We ran DFT-PBEsol on ZrCu2Cd (Fm-3m) and found that its DOS near EF (about ±0.2 eV) is 0.369 states/eV per atom and its ⟨vF⟩ is 5.404 10⁵ m/s.
We ran DFT-PBE on Pb2TaSnO6 (P4/mmm, No. 123) and found that its DOS near EF (about ±0.2 eV) is 0.258 states/eV per atom.
When YAl2 (Fd-3m, No. 227) (+1% biaxial strain in the (001) plane) is calculated with PW91, the DOS near EF (about ±0.2 eV) is 0.590 states/eV per atom, the energy difference ΔE with respect to the unstrained lattice is 2.308 meV/atom and the average in-plane stress (tensile positive) is 1.824 GPa.
When L10 NiCu (P4/mmm) is calculated with DFT-PBEsol (remark: doubtful), the DOS near EF (about ±0.2 eV) is 1.139 states/eV per atom.
We ran rev-vdW-DF2 on LiInO2 (P4/mmm, No. 123) (at 20 GPa) and found that its DOS near EF (about ±0.2 eV) is 0.051 states/eV per atom.
When Pt3Cu2Hg3 (P4mm) (+1% biaxial strain in the (001) plane) is calculated with DFT-PBEsol, the DOS near EF (about ±0.2 eV) is 0.346 states/eV per atom, the energy difference ΔE with respect to the unstrained lattice is 0.906 meV/atom and the average in-plane stress (tensile positive) is 1.132 GPa.
When ZrMoN2 (P-3m1) is calculated with DFT-PBE (remark: doubtful), the DOS near EF (about ±0.2 eV) is 0.334 states/eV per atom.
When CoNiAl2 (P4/mmm, No. 123) is calculated with LAK, the DOS near EF (about ±0.2 eV) is 0.267 states/eV per atom, the ⟨vF⟩ is 7.407 10⁵ m/s, the spin polarisation near the Fermi level is 14.58 % and the maximum spin magnetic moment on a single atom is 1.169 μB.
We ran DFT-PBE on TaRuN2 (P3m1, No. 156) (on the lattice of TaNbN2) and found that its DOS near EF (about ±0.2 eV) is 0.636 states/eV per atom and its ⟨vF⟩ is 3.106 10⁵ m/s.
When A15 Cr3Pt (started as P42/mmc) is calculated with DFT (r2SCAN), the DOS near EF (about ±0.2 eV) is 1.456 states/eV per atom and the energy difference ΔE with respect to the P63/mmc phase is -4.03 meV/atom.
We ran DFT (r2SCAN) on MoFeGa (I4mm, No. 107) (remark: doubtful) and found that its DOS near EF (about ±0.2 eV) is 0.696 states/eV per atom and its ⟨vF⟩ is 3.138 10⁵ m/s.
We ran DFT-PBEsol on CuAuO2 (R-3m, No. 166) and found that its DOS near EF (about ±0.2 eV) is 0.477 states/eV per atom and its ⟨vF⟩ is 3.349 10⁵ m/s.
When HfZr3N4 (Cmmm, No. 65) (+1.12% shear strain between [100] and [001]) is calculated with optB88-vdW, the DOS near EF (about ±0.2 eV) is 0.335 states/eV per atom.
We ran DFT-PBEsol on NbRu2 (Fd-3m, No. 227) and found that its DOS near EF (about ±0.2 eV) is 1.193 states/eV per atom.
Experiment gives Mn6InZnN2 (alloy, Pm-3m) an ordered moment of 2.49 μB (for Mn, 10 K, neutron powder diffraction). When Mn6InZnN2 (P4/mmm) is calculated with DFT-PBE, the DOS near EF (about ±0.2 eV) is 0.725 states/eV per atom, the spin polarisation near the Fermi level is -17.95 % and the maximum spin magnetic moment on a single atom is 1.850 μB.
When Pd2Au (Cmcm, No. 63) (at 8 GPa) is calculated with DFT-PBEsol, the DOS near EF (about ±0.2 eV) is 1.207 states/eV per atom.
When PbGe (F-43m, No. 216) is calculated with vdW-DF-cx, the DOS near EF (about ±0.2 eV) is 0.176 states/eV per atom, the ⟨vF⟩ is 7.970 10⁵ m/s, the Hill-averaged shear modulus GH is 16.64 GPa, the Young's modulus (Voigt–Reuss–Hill average) is 43.69 GPa, the elastic stiffness constant C11 is 55.38 GPa and the elastic stiffness constant C44 is 20.33 GPa.
When Ti2PtPdSi4 (Pm, No. 6) (at 10 GPa) is calculated with WC, the DOS near EF (about ±0.2 eV) is 0.402 states/eV per atom.
When W (Im-3m) is measured, the shear modulus is 148 GPa (approximate, sample dependent), the Young's modulus is 410 GPa (wire), the C11 is 533 GPa (bcc) and the C12 is 198 GPa (bcc). When W is calculated with DFT-PBE, the DOS near EF (about ±0.2 eV) is 0.448 states/eV per atom, the ⟨vF⟩ is 8.003 10⁵ m/s, the Hill-averaged shear modulus GH is 149.6 GPa, the Young's modulus (Voigt–Reuss–Hill average) is 385.8 GPa, the elastic stiffness constant C11 is 513.2 GPa and the elastic stiffness constant C12 is 202.0 GPa.
When NbGe (F-43m, No. 216) is calculated with rev-vdW-DF2, the DOS near EF (about ±0.2 eV) is 1.144 states/eV per atom and the ⟨vF⟩ is 2.977 10⁵ m/s.
When MgScPtSi (P63mc, No. 186) (-4.5% uniaxial strain along [1-100]) is calculated with DFT-PBE, the DOS near EF (about ±0.2 eV) is 0.417 states/eV per atom.
In the lab, HfC (Fm-3m) shows a shear modulus of 179 GPa (rock salt), a Young's modulus of 424 GPa (rock salt), a C11 of 500 GPa, a C12 of 114 GPa (B1 NaCl, 298 K) and a C44 of 180 GPa (B1 NaCl, 298 K). When rock-salt HfC is calculated with DFT-PBE, the DOS near EF (about ±0.2 eV) is 0.133 states/eV per atom, the Hill-averaged shear modulus GH is 195.4 GPa, the Young's modulus (Voigt–Reuss–Hill average) is 465.6 GPa, the elastic stiffness constant C11 is 529.4 GPa, the elastic stiffness constant C12 is 112.4 GPa and the elastic stiffness constant C44 is 187.2 GPa.
When CoGeH3 (Cmcm, No. 63) (at 4 GPa) is calculated with rVV10, the DOS near EF (about ±0.2 eV) is 0.378 states/eV per atom.
We ran DFT-PBE on Al3N2As (P3m1, No. 156) (on the lattice of Al3N2P) and found that its DOS near EF (about ±0.2 eV) is 0.170 states/eV per atom.